DFT results

As measured, CrSb (P63/mmc) has a density of 7.11 g/cm³ and a = 4.11, c = 5.46 Å (NiAs type). When NiAs-type chromium monoantimonide [P6_3/mmc, hexagonal] is calculated with GGA-PBEsol, the density is 7.466 g/cm³, the mean distance to the nearest neighbour is 2.691 Å, the lattice constant a is 3.947 Å, the lattice constant c is 5.729 Å and the mean distance from the Sb site to its 6 nearest neighbours is 2.691 Å.

As measured, unstrained Cs2PtC2 (P-3m1) has a = 5.63, c = 5.229 Å (diffraction). When trigonal Cs2PtC2 [P-3m1, trigonal] (uniaxial [0001] strain of +4.5%) is calculated with GGA-PBEsol, the lattice constant a is 5.553 Å, the lattice constant c is 5.432 Å, the density is 5.550 g/cm³, the mean distance to the nearest neighbour is 2.239 Å, the shortest distance from Cs to its first shell of neighbours is 3.271 Å and the longest distance from Cs to its first shell of neighbours is 3.746 Å.

When Li2TaVO6 [R3] is calculated with MACE-MPA-0 (machine-learned potential), the lowest optical phonon at the zone centre (negative if imaginary) is 135.1 cm⁻¹.

When hexagonal Li6PAs [P-6m2, hexagonal] (+3% isotropic strain within the (10-10) plane) is calculated with AM05, the calculated band gap is 0.57 eV.